Calculated properties

According to vdW-DF, CdNiTe2 [R-3m, #166] has a volume of 25.8 Å³ per atom.

According to DFT-PBE, Pb2SnSe3 [I4/mmm] (at 4 GPa) has a volume of 27.1 Å³ per atom.

At the DFT-PBE level, rock-salt KCl [Fm-3m] shows a volume of 32.5 Å³ per atom. Experiment gives it a volume of 31.08 Å³/atom (298 K, diffraction).

At the PET-MAD-S 1.6+D3(BJ) (machine-learned potential) level, AuLiBrI [P3m1] shows a volume of 28.7 Å³ per atom.

According to DFT (LDA), AuAg2Sb3 [Amm2] has a volume of 21.8 Å³ per atom.

According to DFT-PBE, AgZn [R-3m, #166] has a volume of 16.4 Å³ per atom. As measured, AgZn (Pm-3m) has a volume of 15.72 Å³/atom (diffraction).

At the rSCAN level, Zr2Ti4NbN7 [R-3m] (at 3 GPa) shows a volume of 10.3 Å³ per atom.

At the DFT (LDA) level, CHfNZr [R3m, #160] shows a volume of 11.8 Å³ per atom.

According to PET-MAD-S 1.6 (machine-learned potential), Hf3ZrO8 [P-42m] (-1% uniaxial strain along [001]) has a volume of 11.1 Å³ per atom.

At the DFT-PBE level, Al4PAs3 [I-42m] shows a volume of 22.8 Å³ per atom.

According to DFT-PBEsol, face-centered cubic Pt has a volume of 15.0 Å³ per atom. Experimentally, it has a volume of 15.08 Å³/atom (diffraction).

At the DFT-PBE level, Cr4Fe5Ge4La [I4/mcm, #140] shows a volume of 14.1 Å³ per atom.